Calculated properties

Compound & Space group & System & Theory & Remark & Volume [Å³ per atom] & experiment \\
\hline
GaAs & R-3m & - & DFT (LDA) & - & 22.4 & GaAs (F-43m): volume = 22.59 Å³/atom (diffraction) \\
W$_{4}$Mo$_{3}$N$_{7}$ & P$\bar{6}$m2 & -1.2% biaxial strain in the (11-20) plane & CHGNet 0.3.0 (machine-learned potential) & - & 10.3 & - \\
TiCu$_{3}$O$_{4}$ & P2/m & at 1.5 GPa & DFT-PBEsol & - & 11.1 & - \\
Al6P5As & P3m1 & at 1 GPa & DFT-PBEsol & - & 20.6 & - \\
TiW & Cmmm & -2% biaxial strain in the (001) plane & MACE-MPA-0 (machine-learned potential) & - & 15.7 & - \\
ordered Zr$_{0.25}$Ti$_{0.75}$Se$_{2}$ & P$\bar{4}$m2 & -1% biaxial strain in the (100) plane & GFN1-xTB (tight binding) & - & 22.6 & - \\
ordered In$_{0.6}$Ga$_{0.4}$Sb$_{0.6}$As$_{0.4}$ & Imm2 & - & DFT-PBE & - & 31.1 & - \\
KBMo2O8 & No. 164 & under an applied pressure of 1.5 GPa & WC & - & 13.7 & - \\
ZrHf$_{2}$SSe$_{5}$ & P3m1 & +0.5% uniaxial strain along [0001] & rVV10 & - & 25.4 & - \\
nickeline (NiAs) & P6$_{3}$/mmc & - & DFT-PBE & - & 14.5 & volume = 14.07 Å³/atom (diffraction) \\
ordered Sn$_{0.5}$Ge$_{0.5}$Se$_{0.5}$Te$_{0.5}$ & P4/mmm & - & DFT-r2SCAN & - & 27.1 & - \\
HfN & F$\bar{4}$3m & -1.2% biaxial strain in the (001) plane & PW91 & - & 14.6 & unstrained HfN (Fm-3m): volume = 11.53 Å³/atom (diffraction) \\
ZrHfO4 & P-4m2 & - & DFT-PBEsol & - & 10.9 & - \\
ordered Zr$_{0.5}$Ti$_{0.5}$Si & Pmmn & - & DFT (LDA) & - & 15.9 & - \\
W$_{2}$IrCo$_{5}$ & Amm2 & - & DFT (LDA) & doubtful & 11.5 & - \\
AgNiAsCl & R3m & - & DFT (LDA) & - & 16.7 & - \\
MnCo4Ni3 & P-4m2 & +3% biaxial strain in the (100) plane & MEAM (force field) & - & 11.4 & - \\
Ga3AlAsSb3 & P3m1 & - & SevenNet-l3i5 (machine-learned potential) & - & 28.4 & - \\
Sc4InN5 & I4/mmm & +3% uniaxial strain along [110] & DFT-PBEsol & - & 11.7 & - \\
Na3AsS4 & P-421c & - & SevenNet-l3i5 (machine-learned potential) & - & 23.1 & - \\
PtS & P4$_{2}$/mmc & -3% biaxial strain in the (100) plane & DFT-PBEsol & - & 17.7 & unstrained PtS (P42/mmc): volume = 18.36 Å³/atom (diffraction) \\
AgPb3 & I4/mmm & +1.5% biaxial strain in the (100) plane & DFT-PBEsol & - & 26.6 & - \\
cristobalite-type BPO4 & I-4 & -0.5% uniaxial strain along [100] & MACE-MPA-0 (machine-learned potential) & - & 11.0 & unstrained BPO4 (I-4): volume = 10.38 Å³/atom (diffraction) \\
InGaPSb & R3m & - & DFT-PBE & - & 28.1 & - \\
w-BN & P63mc & - & DFT-PBE & - & 6.0 & BN (F-43m): volume = 5.91 Å³/atom (diffraction) \\
Be2Ti & Fd-3m & at 9 GPa & DFT-r2SCAN & - & 10.4 & - \\
hcp Tl & - & at 3 GPa & SevenNet-l3i5 (machine-learned potential) & - & 28.5 & Tl (P63/mmc) at ambient pressure: volume = 28.57 Å³/atom (297 K, diffraction) \\
SnTiO$_{2}$Se & Pmm2 & - & DFT-PBE & - & 19.1 & - \\
ordered MoS$_{0.5}$Se$_{1.5}$ & P$\bar{3}$m1 & P-3m1 order with 5% unlike pairs & GFN1-xTB (tight binding) & doubtful: it relaxed to a cell whose proportions differ from the given one's by over 8% & 19.7 & - \\
KLaTi$_{2}$O$_{6}$ & P4/mmm & -0.8% biaxial strain in the (001) plane & PET-OMat-S (machine-learned potential) & - & 12.1 & - \\
ordered Ba$_{0.5}$Sr$_{0.5}$TaO$_{3}$ & P4/mmm & - & DFT-PBEsol & - & 13.3 & - \\
TaNb$_{3}$C$_{3}$ & R3m & - & DFT-PBE & - & 12.5 & - \\